Computed values

Formula; Symmetry; System; experiment; Theory; Remark; Result
Co3Fe5B4; Cm, monoclinic; -2.4% biaxial strain in the (010) plane, other dimensions held; -; LDA; -; "average nearest-neighbor distance 2.049 Å; shortest Co–X distance (X in the first shell) 2.054 Å; largest Co–ligand distance in the first coordination shell 2.585 Å"
S; Pm-3m, cubic; -; -; TPSS; -; "D(E) averaged from about 0.2 eV below to about 0.2 eV above EF 0.469 states/eV per atom; ⟨vF⟩ 14.79 10⁵ m/s"
Pt2TlZn; P4/mmm; -; -; PBEsol; -; "calculated density 16.85 g/cc; average nearest-neighbor distance 2.713 Å; cell length a 2.980 Å; unit cell dimension c 7.325 Å; avg. NN distance at the Tl site (12 neighbors) 2.973 Å"
InGa3Al2N6; Cm; +2% uniaxial strain along [010]; -; HSE06@PBE; -; calculated minimum direct energy gap 3.031 eV
VMnSr2O6; Fm-3m, cubic; -; -; CHGNet 0.3.0 (machine-learned potential); -; volume 11.9 Å³/atom
Co2MnGe; Fm-3m, cubic; -; saturation moment per atom = 1.278 μB (saturation magnetisation); PBE; -; net magnetic moment μ 1.25 Bohr magnetons per atom
Ag9InSnSb; P4mm; -; -; PBE+D3(BJ); doubtful: it includes the strain energy of another functional's geometry; formation enthalpy 0.00 eV atom⁻¹
PtZr3Si4; Pm, monoclinic; -; -; PBEsol; -; avg. NN distance at the Pt site (7 neighbors) 2.698 Å
GaAlAs2; P3m1; -; -; PBEsol; -; softest optical mode frequency at q = 0 (negative if unstable) 40.94 cm⁻¹
Al3BAs4; P-43m, cubic; -; -; PET-OMat-S (machine-learned potential); -; volume 21.0 Å³/atom
ordered Ge0.5Si0.5O2; Fmmm, orthorhombic; at 4 GPa; -; GLLB-SC; -; calculated minimum direct energy gap 7.793 eV
Pb3ZrTi2O9; Cmmm; -; -; r2SCAN; -; direction-averaged hole mass mh (harmonic mean) 0.496 m0
LaB2; P6/mmm, hexagonal; -; -; PBEsol; -; volume 13.3 Å³/atom
Pd3NiSi8; Cmmm; -; -; RPBE; -; D(E) averaged from about 0.4 eV below to about 0.4 eV above EF 0.312 states/eV per atom
1T-PtS2; -; -3.6% biaxial strain in the (0001) plane, other dimensions held; -; GFN1-xTB (tight binding); -; softest optical mode frequency at q = 0 (negative if unstable) -295.0 cm⁻¹
ZnGeAs2; R3m, rhombohedral; -; -; r2SCAN; -; D(E) averaged from about 0.2 eV below to about 0.2 eV above EF 0.127 states/eV per atom